Simulation summary

We ran DFT (PBE) on a (11-20) slab of rhombohedral PtAgCu3 intermetallic (space group R3m) (6.8-Å-thick slab) and found that its work function is 4.48 eV.
We ran DFT (PBEsol) on the (100) surface of WMo (space group Cmmm) (9.4 Å film) and found that its work function is 4.14 eV.
We ran DFT (PBE) on a (010) film of PtNiSi2 (about 12 Å thick (on the ordered crystal's own axes)) and found that its work function is 4.71 eV.
When a (0 1 0) slab of orthorhombic titanium vanadium silicide (TiVSi4) (space group Amm2) (5.2-Å-thick slab) is calculated with rVV10, the work function is 4.70 eV.
We ran DFT (PBEsol) on a (11-20) slab of hexagonal RuPt intermetallic (space group P-6m2) (9.6-Å-thick slab) and found that its work function is 5.01 eV.
When a (1 1 0) slab of cubic TaNb3 intermetallic (space group Fm-3m) (11.7-Å-thick slab) is calculated with WC, the work function is 4.94 eV.
When a (1 0 0) slab of tetragonal Si3C2Ge (space group I-4m2) (8.2-Å-thick slab) is calculated with DFT (PBE), the work function is 4.48 eV.
When a (0 1 0) slab of orthorhombic titanium tantalum silicide (TiTaSi4) (space group Amm2) (7.1-Å-thick slab) is calculated with DFT (PBEsol), the work function is 4.71 eV.
We ran PW91 on a slab model of the (100) surface of Fe2Co5 intermetallic (approximately 8 Å thick, {310} in cubic notation, with ruthenium replacing the outermost iron) and found that its work function is 4.58 eV.
We ran DFT (PBE) on a sheet of TaWSe4 and found that its work function is 5.29 eV.
When a (11-20) slab of hexagonal AlCu intermetallic (space group P-6m2) (12.4-Å-thick slab) is calculated with vdW-DF-cx, the work function is 4.04 eV.
When a (10-10) slab of NiAs-type titanium monosulfide (11.0-Å-thick slab) is calculated with DFT (PBEsol), the work function is 4.00 eV.
We ran r2SCAN meta-GGA on a (10-10) slab of trigonal zinc nickel telluride (ZnNiTe2) (space group P-3m1) (3.7-Å-thick slab) and found that its work function is 4.59 eV.
We ran optB86b-vdW on a phosphorus dopant on a sulfur site in a sheet of indium monosulfide (InS) (with 25% phosphorus) (remark: doubtful) and found that its work function is 5.70 eV.
We ran DFT (PBEsol) on a (1 0 0) slab of orthorhombic Si2CGe (space group Pmn21) (5.0-Å-thick slab) and found that its work function is 4.86 eV.
We ran r2SCAN+rVV10 on a (0 1 0) slab of monoclinic Nb4CN (space group P21/m) (9.3-Å-thick slab) and found that its work function is 3.55 eV.
We ran DFT (PBEsol) on a (1 1 0) slab of titanium nitride (TiN) (4.5-Å-thick slab) and found that its work function is 3.29 eV. When TiN (Fm-3m) is measured, the work function is 3.74 eV.
We ran DFT (PBE) on the (11-20) surface of TaPbSe2 (space group P-6m2) (5.1 Å film) and found that its work function is 4.34 eV.
We ran r2SCAN+rVV10 on the (0001) surface of hcp Ru (space group P63/mmc) (4.3 Å film) and found that its work function is 5.11 eV. In the lab, it shows a work function of 5.51 eV ((0001) face).
We ran PW91 on the (100) surface of CuAs2 (space group Pnnm) (11.9 Å film) and found that its work function is 4.09 eV.
When a (0 0 1) slab of rutile tungsten dioxide (5.3-Å-thick slab) is calculated with DFT (PBE), the work function is 3.78 eV. Measurements on WO2 (P21/c) find a work function of 4.95 eV.
We ran DFT (PBE) on the (110) surface of Fe2PtPd (space group Pmmm) (4.4 Å film) and found that its work function is 4.85 eV.
When a (11-20) slab of rhombohedral PtCuAl4 intermetallic (space group R-3m) (8.2-Å-thick slab) is calculated with DFT (PBEsol), the work function is 4.52 eV.
We ran DFT (PBE) on a slab model of the (001) surface of silver (Ag) (thickness ≈ 8 Å) and found that its work function is 4.23 eV.